crystal	symmetry	system	functional	remark	calculated band-gap energy [eV]	experimental value
GeSb2Se4	R3m	-	DFT-HSE06	doubtful: the step to a band edge, which was taken from another method's bands, may not hold here	0.37	-
IrSn<sub>4</sub>	Ccce	-	DFT-PBE	-	0.00	IrSn4 (I41/acd): band gap = 0 eV (a metal, no gap)
HfSSe	P3m1	atomically thin sheet, 1 layer	HSE06@PBE	-	1.54	-
GaInO<sub>4</sub>Zn	R3m	(11-20) slab, 8.3 Å film	AM05	-	1.52	bulk GaInO4Zn (R-3m): band gap = 3.5 eV (single crystal)
AlN<sub>3</sub>Sc<sub>2</sub>	C2/m	(100) slab, 13.8 Å film	DFT-PBEsol	-	0.55	-
ordered NiGe<sub>0.5</sub>Si<sub>0.5</sub>	P2<sub>1</sub>	(100) slab, 13.7 Å film	DFT-PBEsol	-	0.00	-
ordered CdS<sub>0.6</sub>Se<sub>0.4</sub>	R3m	(11-20) slab, 4.3 Å film	revPBE+D3	-	2.33	-
Co<sub>4</sub>Cu	Immm	-	DFT-PBE	-	0.00	-
In	Fm-3m	-	PBE+D3(BJ)	-	0.00	In (I4/mmm): band gap = 0 eV (a metal, no gap)
SSeW	R3m	atomically thin sheet, 3 layers	DFT (LDA)	-	0.49	SSeW (R3m): optical gap = 1.84 eV (film, 1 layer, photoluminescence band centre)
AgCl<sub>6</sub>CsInK	F-43m	-	HSE06@PBE	-	2.23	-
MoSSe	P6<sub>3</sub>mc	atomically thin sheet, 1 layer	DFT (LDA)	-	1.75	MoSSe (P3m1): optical gap = 1.78 eV (film, 1 layer, 0 K, photoluminescence of the neutral exciton)